Calculated properties

When trigonal ordered Cd$_{0.5}$Hg$_{0.5}$Te (P3m1) (pressurized to 2 GPa) is calculated with DFT (LDA), the computed energy band gap is 0.00 eV.
When orthorhombic MnHfO$_2$Br$_2$ (Cmm2) is calculated with vdW-DF-cx (remark: doubtful), the directionally averaged hole effective mass (harmonic mean) is 1.805 m0.
We ran PET-OMat-S (machine-learned potential) on orthorhombic Fe$_2$CoPt$_2$Ru$_3$ (Pmm2) and found that its cell volume per atom is 13.2 Å^3/atom.
We ran EAM (force field) on FeNi6Al (P4/mmm) and found that its K$_0$ is 141 GPa.
When open-framework Si (Si24) (Cmcm) is calculated with spline MEAM (force field), the cell volume per atom is 21.0 Å^3/atom. In the lab, Si (Fd-3m) shows a volume of 20.02 Å³/atom (300 K, diffraction).
We ran DFT (LDA) on rhombohedral AlBNAs (R3m) (pressurized to 2 GPa) and found that its near-Fermi-level density of states (DOS, window half-width ≈ 0.2 eV) is 0.147 states/eV per atom.
We ran RPBE on hexagonal Ni$_6$BSi$_2$ (P$\bar{6}$2m) and found that its near-Fermi-level density of states (DOS, window half-width ≈ 0.2 eV) is 0.444 states/eV per atom.
When W3Mo2N5 (Cm) is calculated with WC, the near-Fermi-level density of states (DOS, window half-width ≈ 0.2 eV) is 0.511 states/eV per atom.
We ran optB88-vdW on trigonal Mg$_5$ZnO$_6$ (P31m) (pressurized to 20 GPa) and found that its cell volume per atom is 10.2 Å^3/atom.
When tetragonal PbCdS$_2$ (I4/mcm) is calculated with MACE-MPA-0 (machine-learned potential), the ΔH$_f$ is -0.43 eV/atom.
When wurtzite GaAs (P63mc) is calculated with PET-OMAD-S (machine-learned potential), the Hill-averaged shear modulus G$_H$ is 36.72 GPa, the E$_{Hill}$ is 92.71 GPa, the c$_{11}$ is 118.2 GPa, the c$_{12}$ is 47.30 GPa, the c$_{13}$ is 27.87 GPa and the c$_{33}$ is 142.7 GPa. When GaAs (F-43m) is measured, the shear modulus is 47 GPa (polycrystal, 298 K) and the Young's modulus is 116 GPa.
We ran DFT (PBEsol) on orthorhombic NaMgVO$_4$ (Cmcm) (+2% [001] uniaxial strain) and found that its lattice constant a is 5.590 Å, its cell parameter along the b axis is 8.733 Å, its length of lattice vector c is 6.889 Å, its mass density is 3.204 g cm⁻³, its average nearest-neighbor distance is 1.829 Å and its smallest first-neighbour distance of vanadium is 1.684 Å.
When hexagonal Cu$_2$NbN$_2$Br (P$\bar{6}$m2) ((10$\bar{1}$0) plane strained biaxially by +1.5%) is calculated with DFT (LDA), the cell volume per atom is 12.7 Å^3/atom.
When rhombohedral ScSbSe$_2$Te (R3m) is calculated with PET-OMAD-S+D3(BJ) (machine-learned potential), the ΔH$_f$ is -0.82 eV/atom.
We ran CHGNet 0.3.0 (machine-learned potential) on cubic perovskite PbSnO$_3$ and found that its cell volume per atom is 14.1 Å^3/atom. As measured, PbSnO3 (Fd-3m) has a volume of 15.39 Å³/atom (diffraction).
We ran PET-OMat-S (machine-learned potential) on In2Ga3AlN6 (Pm) and found that its lowest zone-center optical phonon frequency (negative if imaginary) is 91.54 cm^-1.